DFT results

* GdSH (#187): MACE-MPA-0 (machine-learned potential) average volume per atom 16 Å³/atom
* PtRuSc2 (#225): PET-OMat-S (machine-learned potential) average volume per atom 17 Å³/atom
* GaB4As3PSb (#1), -2% equibiaxial strain in (100): DFT (PBEsol) average volume per atom 15 Å³/atom
* Fe2HfGe (#225): SevenNet-0 (machine-learned potential) average volume per atom 13 Å³/atom
* SnGeBi4Se8 (#160): DFT (PBEsol) average volume per atom 31 Å³/atom
* Pb4Sn3S6Se (Cm), at 2 GPa: N12 average volume per atom 25 Å³/atom
* NbCa2O4 (#139): BEEF-vdW average volume per atom 14 Å³/atom
* Mn2FeAs (F-43m): DFT (PBEsol) average volume per atom 11 Å³/atom
* NiVSb (#194): SevenNet-0 (machine-learned potential) average volume per atom 15 Å³/atom
* AgAuK2Te2 (#12): DFT (PBEsol) average volume per atom 37 Å³/atom
* tilasite (MgCaAsO4F): hybrid DFT (HSE06) average volume per atom 12 Å³/atom [experiment: volume = 12.11 Å³/atom (diffraction)]
* magnesium orthogermanate (#36): SevenNet-0 (machine-learned potential) average volume per atom 10 Å³/atom [experiment: Mg2GeO4 (Fd-3m): volume = 10.01 Å³/atom (diffraction)]
* Al2B3N3P2 (#119): DFT (PBEsol) average volume per atom 10 Å³/atom
* PbCo4Mn3 (#123): DFT (r2SCAN) average volume per atom 13 Å³/atom
* Zr5PbC3Ge3 (#156): DFT (PBEsol) average volume per atom 20 Å³/atom
* V2MgO5 (#63), external pressure of 9 GPa: DFT (PBEsol) average volume per atom 12 Å³/atom
* Mn2Ni4PtPd (Pmmm): MACE-MPA-0 (machine-learned potential) average volume per atom 13 Å³/atom
* PbTi3O (#221): hybrid DFT (HSE06) average volume per atom 16 Å³/atom
* RuNaO3 (#14): DFT (PBEsol) average volume per atom 17 Å³/atom
* Al10WTi (#149), +0.5% equibiaxial strain in (0001): MACE-MPA-0 (machine-learned potential) average volume per atom 16 Å³/atom
* Sc2GeAt2 (#166): rev-vdW-DF2 average volume per atom 29 Å³/atom
* BiTe (Fm-3m): DFT (r2SCAN) average volume per atom 34 Å³/atom [experiment: volume = 33.85 Å³/atom (diffraction)]
* LaCoSn6 (P4/mmm): DFT (r2SCAN) average volume per atom 26 Å³/atom
* Ti3SrO7 (#11), uniaxial strain ε = +2% along [100]: rigid-ion Morse (force field) average volume per atom 13 Å³/atom
* AgAu6Ta (#12): optPBE-vdW average volume per atom 18 Å³/atom
* MnMgF6 (#225), parallel spins: DFT (r2SCAN) average volume per atom 13 Å³/atom
* bromine azide (#36), external pressure of 4 GPa: DFT-LDA average volume per atom 14 Å³/atom
* CuAgSr2S2F2 (#115): PET-MAD-S 1.6 (machine-learned potential) average volume per atom 18 Å³/atom
* CuNiEu2As2 (#187): DFT (PBEsol) average volume per atom 20 Å³/atom
* SnZrPtSe6 (#149): rev-vdW-DF2 average volume per atom 25 Å³/atom
* TiHfSi (#129): DFT (r2SCAN) average volume per atom 18 Å³/atom
* GaBa4 (#87): DFT (r2SCAN) average volume per atom 51 Å³/atom